DFT results

Within r²SCAN, MgCd$_4$HgSe$_3$S$_3$ (Cm) is found to have a density of 5.205 g/cm³, a mean distance to the nearest neighbour of 2.553 Å, a lattice constant a of 15.61 Å, a lattice constant b of 4.237 Å, a lattice constant c of 10.08 Å and a β of the conventional cell of 105.4 °.

Within LDA, the (100) face of LiIr$_3$ (Imm2) (8.0 Å thin film) (remark: doubtful: it includes the strain energy of another functional's geometry) is found to have a surface energy of 3.04 J/m2.

The (100) face of ordered Si$_{0.5}$Ge$_{0.25}$Sn$_{0.25}$ (Pmma) (hydrogen-terminated film, 6.0 Å thick) was studied in LDA, where its electron affinity equals 3.95 eV.

Within PBE, the (11-20) surface of CuInSSe (R3m) (6.0 Å film) is found to have a mean distance to the nearest neighbour of 2.365 Å, a distance between the film's outermost nuclei of 4.410 Å and a shortest distance between two atoms of 2.228 Å.

Within LDA, a P dopant on a Se site (P_Se) in ScVSe2Te2 (No. 187) (1 in 8) is found to have a density of states within about 0.4 eV of the Fermi level of 0.671 states/eV per atom, a net spin moment of the cell of 0.000 μB and a largest spin moment on one atom of 0.000 μB.

A neutral Mn-on-Se antisite in MnSe (R-3m) (28-atom cell, Se-rich) was studied in TPSS (remark: doubtful: it includes the strain energy of another functional's geometry), where its formation energy equals 4.94 eV.

Within PBEsol, Si is found to have a volume of 20.0 Å³/atom. Measurements on it find a volume of 20.02 Å³/atom (diffraction).

Within PET-OMat-S (machine-learned potential), the (100) face of YNi$_2$P$_2$ (I4/mmm) (7.7 Å thin film) is found to have a surface energy of 1.40 J/m2.

Within PBE, ScVC$_2$ (R$\bar{3}$m) is found to have a density of states within about 0.2 eV of the Fermi level of 0.220 states/eV per atom and a mean Fermi velocity of 4.033 10⁵ m/s.

The (100) face of tetragonal Sr$_2$NiWO$_6$ (11.2 Å thin film) was studied in r2SCAN+rVV10 (remark: not the ground state), where its largest spin moment on one atom equals 1.614 μB.

Within PBE, Sc$_3$CuRu$_2$ (P$\bar{3}$m1) is found to have a longitudinal speed of sound in a polycrystal of 5.453 km/s, a transverse speed of sound in a polycrystal of 2.855 km/s and an elastic Debye temperature of 371.7 K.

Within PBE, the (0001) surface of alpha-quartz GeO2 (P3221) (19.0 Å film) is found to have an electron affinity of 4.97 eV.

Within HSE06@PBE, Sn$_2$GeSiO$_8$ (I$\bar{4}$) is found to have a theoretical band gap of 3.39 eV.

Within PBE+D3(BJ), a sheet of TiMo2VTe8 (Pm) (1 layer) is found to have a cleavage energy of 0.74 J/m2.

The (100) face of SrRu$_2$As$_2$ (I4/mmm) (8.3 Å thin film) was studied in PBEsol, where its mean distance to the nearest neighbour equals 2.560 Å, its distance between the film's outermost nuclei equals 6.484 Å and its shortest distance between two atoms equals 2.361 Å.

Within PBEsol, a neutral vacant silicon site (6-fold site) in ordered Ge$_{0.5}$Si$_{2.5}$N$_4$ (F$\bar{4}$3m) (supercell of 28 atoms) is found to have a mean outward shift of the defect site's first shell of neighbours of 0.161 Å and a largest shift of a host atom of 0.216 Å.

The (100) surface of YTiSi (P4/nmm) (10.1 Å film) was studied in r²SCAN (remark: doubtful), where its net magnetic moment equals 0.30 μB/atom.

The (11$\bar{2}$0) face of CdSnAs$_2$ (R$\bar{3}$m) (6.0 Å thin film) was studied in RPBE, where its work function equals 3.99 eV.

The (10$\bar{1}$0) face of Pt$_2$Al$_3$ (P$\bar{3}$m1) (7.3 Å thin film) was studied in vdW-DF-cx, where its density of states within about 0.2 eV of the Fermi level equals 0.264 states/eV per atom.

KHg$_2$ (Imma) was studied in PET-MAD-S 1.6 (machine-learned potential), where its volume equals 31.7 Å³/atom. In experiments on KHg2 (Imma), the volume is 30.55 Å³/atom (diffraction).

Within BLYP, the (10$\bar{1}$0) face of MoN (P6$_3$/mmc) (9.8 Å thin film) is found to have a density of states within about 0.2 eV of the Fermi level of 0.513 states/eV per atom.

Within PBEsol, a neutral vacant zinc site (site 1 of 2) in ordered Cd$_{0.5}$Zn$_{0.5}$Te (P1) (supercell of 32 atoms) is found to have a theoretical widest gap near the Fermi level of 0.934 eV and a theoretical gap between filled and empty levels of 0.000 eV.

Within PBE, ordered Mg$_{0.5}$Zn$_{0.5}$F$_2$ (Cmmm) (remark: doubtful) is found to have a lowest optical phonon at the zone centre (negative if imaginary) of 79.77 cm⁻¹.

ordered AlAs$_{0.75}$P$_{0.25}$ (P$\bar{4}$3m) was studied in PBEsol, where its bulk modulus equals 76 GPa.